Computed values

Y<sub>5</sub>Ge<sub>2</sub>Sb<sub>2</sub> in Cmce, No. 64, (100) surface
functional: DFT-r2SCAN
electron work function: 4.11 eV

HfSnO<sub>4</sub> in P2/c, No. 13
functional: the study of doping limits (r²SCAN, against HSE06's band edges)
E<sub>C</sub> − E<sub>F</sub> at the n-type doping limit: 0.35 eV

NbMoBC in Cmcm, No. 63, (111) surface
functional: DFT-r2SCAN
electron work function: 4.16 eV

CaGaP in Pnma, No. 62
functional: DFT-r2SCAN
theoretical band gap: 0.00 eV

Sc<sub>2</sub>SbSe in Pnma, No. 62
functional: DFT-r2SCAN
volume: 23.4 Å³/atom

TlVCl<sub>3</sub> in P6<sub>3</sub>/mmc, No. 194
functional: DFT-HSE06
theoretical smallest direct band-gap energy E<sub>g</sub>,dir: 3.55 eV
theoretical SOC-corrected band gap: 3.07 eV

ordered TiGe<sub>0.25</sub>Si<sub>1.75</sub> in P-1, No. 2
functional: DFT-r2SCAN
volume: 14.4 Å³/atom

Cd2Sn2SbP3 in C2, (310) surface
functional: r²SCAN+rVV10
surface energy σ: 0.76 J m⁻²

ordered Mg<sub>0.25</sub>Cd<sub>0.5</sub>Zn<sub>0.25</sub>S in I-42m, No. 121
functional: r²SCAN+rVV10
E<sub>f</sub>: -1.03 eV atom⁻¹

DyZrN<sub>2</sub> in R-3m, No. 166, neutral N monovacancy (VN), N-rich
functional: DFT-r2SCAN
E<sub>form</sub>: 4.30 eV

In<sub>2</sub>V<sub>2</sub>O<sub>7</sub> in Fd-3m, No. 227
functional: DFT-HSE06
E<sub>f</sub>: -2.07 eV atom⁻¹

Co<sub>9</sub>Ge<sub>4</sub>B<sub>2</sub> in I-42m, No. 121
functional: DFT-r2SCAN
total magnetic moment per atom: 0.46 μB per atom

Al<sub>2</sub>Si<sub>4</sub>O<sub>10</sub>(O<sub>2</sub>) in P-1, No. 2
functional: DFT-HSE06
theoretical smallest direct band-gap energy E<sub>g</sub>,dir: 5.73 eV

Sc7CrV8O32 in C2
functional: DFT-r2SCAN
volume: 10.4 Å³/atom

Ca15Cu16CrO32 in C2/m
functional: r²SCAN+U
modulus of elasticity in shear: 55 GPa
elastic modulus (E): 144 GPa

Cu<sub>6</sub>ScO<sub>8</sub> in Fm-3m, No. 225
functional: DFT-r2SCAN
total magnetic moment per atom: 0.06 μB per atom

CaVO<sub>2</sub> in R-3m, No. 166, neutral O monovacancy (v<sub>O</sub>)
functional: r²SCAN+U
total magnetic moment difference (cell with one vacancy minus perfect cell): 0.00 Bohr magnetons

MgAsS<sub>3</sub> in C2/m, No. 12
functional: r²SCAN+rVV10
bulk modulus B<sub>0</sub>: 31 GPa

Cu<sub>15</sub>Te<sub>8</sub> in P3m1, No. 156
functional: r²SCAN+rVV10
remark: with most of the surface rearranged
elongation of the equilibrium morphology: 1
particle flatness (Wulff model): 1.63
relative area of the most exposed facet family in the Wulff construction: 46 %
surface energy weighted by Wulff facet area fractions: 0.369 J m⁻²
formation energy ΔE<sub>f</sub> for a 5 nm crystallite: 0.010 eV atom⁻¹
Wadell sphericity of the Wulff polyhedron: 0.85

ordered ZnGe<sub>0.5</sub>Si<sub>0.5</sub>P<sub>2</sub> in I-4, No. 82, Si-site Cr (CrSi)
functional: the study of a defect (r²SCAN, against HSE06's band edges)
defect formation energy E<sub>f</sub> (E<sub>F</sub> at midgap, most favorable chemical potentials): 1.13 eV
mid-gap defect formation energy minimised over sites and allowed chemical potentials: 1.13 eV

Hf<sub>3</sub>ZnC<sub>2</sub> in P6<sub>3</sub>/mmc, No. 194
functional: r²SCAN+rVV10
remark: with most of the surface rearranged
elongation of the equilibrium morphology: 1
particle flatness (Wulff model): 1.04
surface energy weighted by Wulff facet area fractions: 2.21 J m⁻²
formation energy ΔE<sub>f</sub> for a 5 nm crystallite: -0.539 eV atom⁻¹
Wadell sphericity of the Wulff polyhedron: 0.90

Zr<sub>3</sub>TeCl<sub>7</sub> in P3m1, No. 156
functional: DFT-HSE06
theoretical smallest direct band-gap energy E<sub>g</sub>,dir: 1.83 eV
theoretical SOC-corrected band gap: 1.11 eV

Rh3B in Cmcm
functional: DFT-r2SCAN
modulus of elasticity in shear: 84 GPa
elastic modulus (E): 227 GPa

B2 VRu in Pm-3m, No. 221
functional: DFT-r2SCAN
volume: 13.5 Å³/atom
measured: volume 13.50 Å³/atom (diffraction)

CuIn<sub>3</sub>Sb<sub>2</sub>Te<sub>2</sub> in P-4m2, No. 115, start: HSE06
functional: G₀W₀@HSE06
smallest direct quasiparticle gap from G0W0 on top of HSE06: 0.49 eV

Ag<sub>5</sub>Se<sub>3</sub> in P-1, No. 2, (101) surface
functional: DFT-r2SCAN
electron work function: 5.53 eV

TbSb<sub>3</sub>Se<sub>6</sub> in P2<sub>1</sub>/m, No. 11
functional: r²SCAN+rVV10
remark: 4f moments left out
total magnetic moment per atom: 0.00 μB per atom

Fe<sub>6</sub>GaAl<sub>5</sub> in C2/m, No. 12, (001) surface
functional: DFT-r2SCAN
surface energy σ: 1.86 J m⁻²

Ag2CuPSe4 in I-4
functional: DFT-r2SCAN
total magnetic moment per atom: 0.00 μB per atom

orthorhombic magnesium silicon nitride
functional: DFT-HSE06
theoretical smallest direct band-gap energy E<sub>g</sub>,dir: 6.01 eV
measured: MgSiN2 (Pna21): smallest direct gap 6.35 eV (film, optical transmittance)

TiTa<sub>2</sub>C<sub>2</sub> in C2/c, No. 15, dilute Cr impurity
functional: DFT-r2SCAN
ΔH<sub>sol</sub>(Cr on Ta site): 0.95 eV
Ta-site substitutional solution enthalpy of Cr at solute saturation: 0.95 eV
change in supercell volume on replacing one tantalum atom with chromium: -3.5 Å3

Ca2ZnAsN in P4/mmm
functional: r²SCAN+rVV10
total magnetic moment per atom: 0.00 μB per atom